DFT results

DD-r2SCANH predicts that a Pt-for-Ni substitution (Pt_Ni) in double perovskite Ca2NiWO6 (site fraction 1/4) has a calculated widest gap in the density of states around E_F of 2.054 eV, a calculated highest occupied to lowest unoccupied eigenvalue gap of 2.054 eV, a net magnetic moment of the simulation cell (spin only) of 6 μ_B and a maximum local spin moment of 1.762 μ_B.
LDA predicts that the (110) face of tetragonal V2CoPd (space group No. 123) (7.4 Å thick layer) has a D(E) averaged from about 0.2 eV below to about 0.2 eV above E_F of 1.165 states/eV per atom.
PBEsol predicts that a neutral Hf-on-Pd antisite (site 2 of 5) in HfPd14Ag (space group P4/mmm) (32-atom cell) (remark: doubtful) has a D(E) averaged from about 0.4 eV below to about 0.4 eV above E_F of 0.967 states/eV per atom.
HISS gives orthorhombic TaWS4 (space group No. 59) a D(E) averaged from about 0.4 eV below to about 0.4 eV above E_F of 0.261 states/eV per atom.
r2SCAN-L predicts that Ti substituting for In in Cu2TlInS4 (space group I-4) (1 in 4) has a ΔE_sub of -1.40 eV.
r²SCAN predicts that a thin (100)-oriented layer of Sc5SbSe5 (~12 Å thick, indexed on the ordered crystal's axes, outermost Sc replaced by Bi) has an ionization potential of 4.08 eV.
HSE06 gives the (10-10) face of trigonal AuCu2Sn3 (space group No. 164) (7.3 Å thick layer) a work function of 4.22 eV.
PBEsol gives the (10-10) face of hexagonal Zr2CoGa3 (space group No. 194) (13.5 Å thick layer) a D(E) averaged from about 0.2 eV below to about 0.2 eV above E_F of 0.944 states/eV per atom.
HSE06 predicts that monoclinic ordered CdS0.4Se0.6 (space group No. 5) has a formation energy of -0.77 eV per atom.
r²SCAN gives the (010) surface of Ag4CuIn (space group Amm2) (8.8 Å film) a mean nearest-neighbour (NN) spacing of 2.665 Å, a z_max − z_min of the slab's atomic positions of 7.505 Å and a minimum nearest-neighbour distance of 2.408 Å.
Experiment gives Te2As2Se (amorphous) an optical gap of 0.83 eV (298 K, photon energy where absorption coefficient is about 8 cm-1, optical transmission). rVV10 gives rhombohedral Te2As2Se (space group No. 166) a calculated bandgap of 0.23 eV.
PBEsol gives a Ge-for-As substitution (Ge_As) in monoclinic Cu3AsSSe3 (space group No. 8) (site fraction 1/4) a D(E) averaged from about 0.4 eV below to about 0.4 eV above E_F of 0.383 states/eV per atom.
HSE06 gives a Cl-for-F substitution (Cl_F) (site 1 of 3) in triclinic Cs3YF6 (space group No. 2) (site fraction 1/18) a ΔE_sub of 1.83 eV.
PBEsol predicts that a neutral Mo-on-Se antisite (Mo_Se) (next to 2 Mo and 1 Pt) in a sheet of PtVMoSe6 (periodic cell with 27 atoms) has a D(E) averaged from about 0.4 eV below to about 0.4 eV above E_F of 0.479 states/eV per atom.
HSE06 gives a Na-for-Ca substitution (Na_Ca) in brownmillerite dicalcium aluminate (site fraction 1/8) a calculated widest gap in the density of states around E_F of 4.975 eV and a calculated highest occupied to lowest unoccupied eigenvalue gap of 0.000 eV.
HSE06 gives rhombohedral Al7GeC4O4 (space group No. 160) (middle pair) (remark: doubtful: it includes the strain energy of another functional's geometry) a pair interaction energy (negative = attractive) of -1.672 eV.
LC-ωPBE predicts that C substituting for Ge in hexagonal-diamond Ge (space group P63/mmc) (1 in 48) (remark: doubtful) has a calculated widest gap in the density of states around E_F of 4.514 eV and a calculated highest occupied to lowest unoccupied eigenvalue gap of 4.514 eV.
PBEsol predicts that a thin (110)-oriented layer of ordered Hf0.5Zr0.5Ag (thickness ~7 Å, Lu replacing the outermost Zr atoms) has a work function of 4.05 eV.
As measured, SiO2 (C2/c) has a volume of 12.67 Å³/atom (298 K, diffraction). rigid-ion Morse (force field) gives moganite (silicon dioxide) (remark: doubtful) a V/N of 12.1 Å3/atom.
PET-OMat-S (machine-learned potential) gives tetragonal Lu3Ru2Ni (space group No. 123) a VRH shear modulus G of 50.49 GPa, a Hill-averaged Young's modulus of 131.9 GPa, a c11 of 218.6 GPa, a c12 of 62.43 GPa, a c13 of 65.73 GPa and a c33 of 198.3 GPa.
r²SCAN gives the (100) face of tetragonal NbPd7 (space group No. 139) (9.8 Å thick layer) a work function of 4.77 eV.
HSE06 predicts that a Hf-for-Zr substitution (Hf_Zr) (next to 6 P) in rhombohedral Zr4P3S (space group No. 166) (site fraction 1/16) (remark: doubtful: the cells may differ in a second way, such as a distortion that only some of them made, so their differences needn't come from the stated change) has a D(E) averaged from about 0.4 eV below to about 0.4 eV above E_F of 0.319 states/eV per atom.
r²SCAN predicts that a Ga-for-Al substitution (Ga_Al) (next to 8 Al, 2 Sc and 2 Ti) in tetragonal ScTiAl6 (space group No. 123) (site fraction 1/24) has an a-axis length of 4.022 Å, a unit cell dimension c of 8.022 Å, a mean dopant–neighbour distance over the 12 closest atoms of 2.843 Å and a per-atom volume change ΔV/V_0 of -0.142 %.
r²SCAN predicts that a neutral missing As atom (v_As) (site 2 of 3) in orthorhombic Ga3AlNAs3 (space group No. 25) (periodic cell with 32 atoms) has an average outward relaxation of the first-neighbor shell around the defect of -0.157 Å and a max. displacement of host atoms of 0.442 Å.